First-principles data

Measurements on Mg3Ru2 (P4132) find a volume of 16.63 Å³/atom (diffraction). We ran MACE-MPA-0 (machine-learned potential) on cubic Mg₃Ru₂ [P4₁32] and found that its atomic volume is 16.9 A^3/atom.
When LiCoPO4 (Pnma) is measured, the volume is 10.16 Å³/atom (298 K, diffraction). We ran PET-OMat-S (machine-learned potential) on tetragonal lithium cobalt phosphate [I-4] and found that its atomic volume is 12.3 A^3/atom.
When IrNi2Cu [Pmmm] is calculated with DFT (PBEsol), the atomic volume is 11.7 A^3/atom.
We ran DFT-LDA on tetragonal BCaGeP [P4/nmm] and found that its atomic volume is 17.3 A^3/atom.
When orthorhombic HfO₄W [Cmmm] is calculated with SevenNet-l3i5 (machine-learned potential) (remark: doubtful: it relaxed to a cell whose proportions differ from the given one's by over 8%), the atomic volume is 12.5 A^3/atom.
When rhombohedral AlN₂Sc [R-3m] is calculated with DFT (PBEsol), the atomic volume is 9.8 A^3/atom.
We ran GFN1-xTB (tight binding) on GeSi5 [P21/m] and found that its atomic volume is 22.4 A^3/atom.
As measured, In3Ni2 (P-3m1) has a volume of 17.65 Å³/atom (diffraction). We ran DFT (PBEsol) on trigonal In₃Ni₂ [P-3m1] and found that its atomic volume is 17.2 A^3/atom.
In the lab, InSb (F-43m) shows a volume of 33.98 Å³/atom (diffraction). We ran PET-OMAD-S+D3(BJ) (machine-learned potential) on indium antimonide and found that its atomic volume is 33.3 A^3/atom.
We ran DFT (PBEsol) on cubic Ge₇Si [P-43m] and found that its atomic volume is 22.6 A^3/atom.
We ran r2SCAN meta-GGA on Ga2AsSb [P3m1] and found that its atomic volume is 25.8 A^3/atom.
We ran DFT (PBE) on rhombohedral LiMgMn₃NaO₈ [R3m] and found that its atomic volume is 10.8 A^3/atom.
When Ga3Al2AsSb4 [Cm] is calculated with PET-OMAD-S (machine-learned potential), the atomic volume is 27.5 A^3/atom.
When tetragonal AgSn₂ [I4/mmm] is calculated with DFT (PBEsol), the atomic volume is 22.8 A^3/atom.
Experiment gives C (Fd-3m) a volume of 5.67 Å³/atom (293 K, diffraction). We ran DFT (PBE) on C [Ia-3] and found that its atomic volume is 5.6 A^3/atom.
We ran DFT-LDA on rhombohedral Na₂O₆TaV [R3] and found that its atomic volume is 10.8 A^3/atom.